Computed values

- rock-salt HfN (Fm-3m): revPBE (remark: doubtful: it includes the strain energy of another functional's geometry) formation energy -1.7 eV/atom [measured: formation enthalpy -373.6 kJ/mol (298 K, Kubaschewski thermochemical tables)]
- Al3PAsSb (P3m1, #156): PBE formation energy -0.4 eV/atom
- NaLiTa2O6 (R3): LDA formation energy -3.2 eV/atom
- ThBi2 (P4/nmm): PET-OMat-S (machine-learned potential) formation energy -0.5 eV/atom
- Zn3CaO4 (Amm2, #38): WC formation energy -1.9 eV/atom
- SbNbSe2Te2 (P-6m2, #187): PBE+D3(BJ) formation energy -0.3 eV/atom
- Al2Ni9Ge (P4/mmm, #123): r2SCAN (remark: doubtful: it includes the strain energy of another functional's geometry) formation energy -0.4 eV/atom
- TaWS3Se (P3m1, #156): SevenNet-0 (machine-learned potential) (remark: doubtful: it includes the strain energy of another functional's geometry) formation energy -0.8 eV/atom
- H2CdSnO4 (Pm): LDA formation energy -1.5 eV/atom
- Mo3WN4 (P6_3mc, #186): WC (remark: doubtful: it includes the strain energy of another functional's geometry) formation energy -0.8 eV/atom
- CdCuO2 (P4/nmm, #129): PBEsol formation energy -0.6 eV/atom
- cubic cesium germanium iodide: PBEsol formation energy -1.0 eV/atom
- ZrRh3B2 (P6/mmm): SevenNet-l3i5 (machine-learned potential) formation energy -0.6 eV/atom
- TiZr2O6 (P-3m1, #164): PBEsol (remark: doubtful: it includes the strain energy of another functional's geometry) formation energy -3.3 eV/atom
- MoNbS2Se2 (P-6m2): PBE (remark: doubtful: it includes the strain energy of another functional's geometry) formation energy -0.8 eV/atom
- AlBNSb (P3m1, #156): rVV10 formation energy 0.2 eV/atom